At the DFT (PBE) level, Cs$_2$HfO$_3$ in Cmcm, #63 shows a ΔE$_f$ of -2.45 eV atom⁻¹.
At the DFT (PBE) level, yellow TlI shows a ΔE$_f$ of -0.66 eV atom⁻¹. Measurements on it find a formation enthalpy of -123 kJ/mol, or -0.637 eV/atom (orthorhombic, 298 K).
At the hybrid DFT (HSE06) level, NaSbF$_6$ in R-3, #148 shows a calculated band-gap energy of 7.79 eV.
According to DFT (r2SCAN), Na$_3$SnF$_5$ in P2/m, #10 has a ρ$_{calc}$ of 3.22 g/cc, a decomposition energy ΔE$_d$ (compound minus competing phases) of 198 meV atom⁻¹ and an atomization energy per atom of 3.80 eV atom⁻¹.
According to r2SCAN+U, MnAs in P6$_3$/mmc, #194 has a ρ$_{calc}$ of 5.73 g/cc and a N(E$_F$) of 0.255 per eV per atom. In the lab, it shows a density of 6.18 g/cm³.
At the DFT (r2SCAN) level, LaB3O6 in R3 shows a modulus of elasticity in shear of 107 GPa and an E-modulus of 265 GPa.
At the DFT (r2SCAN) level, Li$_2$Mg$_2$Mn$_3$As$_4$ in I-42m, #121 shows an average volume per atom of 20.2 Å³ per atom.
According to hybrid DFT (HSE06), YInS$_2$ in R-3m, #166 has a calculated smallest direct gap of 2.62 eV.
According to r2SCANh, Li$_4$Cu$_2$Se$_3$ in C2/m, #12 has a magnetization M of 0.00 μ_B/atom.
According to DFT (PBE), ScTa4C5 in I4/m has an average volume per atom of 11.3 Å³ per atom.
At the DFT (r2SCAN) level, NaLiSi$_2$O$_5$ in C222$_1$, #20 shows a magnetization M of 0.00 μ_B/atom.
At the r2SCAN+rVV10 level, KCuSe in P-6m2, #187 shows an average volume per atom of 23.6 Å³ per atom. Experiment gives KCuSe (P63/mmc) a volume of 24.06 Å³/atom (diffraction).
At the DFT (r2SCAN) level, ThZr$_2$O$_6$ in C2/c, #15 shows a ρ$_{calc}$ of 7.42 g/cc, a decomposition energy ΔE$_d$ (compound minus competing phases) of 61 meV atom⁻¹ and an atomization energy per atom of 7.65 eV atom⁻¹.
At the DFT (r2SCAN) level, Yb$_4$Mg$_3$Al in Im-3m, #229 shows an average volume per atom of 27.0 Å³ per atom.
At the r2SCAN+rVV10 level, Cs$_3$Ag$_3$F$_{13}$ in P-1, #2 (remark: the magnetic order is undecided) shows a maximum magnetic moment on an individual atom of 0.35 Bohr magnetons, a magnetization of 0.00 T and a magnetic energy difference ΔE = E$_{other}$ − E$_{FM}$ (lowest-energy other order) of -1 meV per magnetic atom.
At the a study of an altermagnet's splitting in HSE06 (with r2SCAN+U's k-mesh correction) level, CsAgFeF$_6$ in C2/c, #15 shows a mean AM spin splitting at the HSE06 level of 0.061 eV.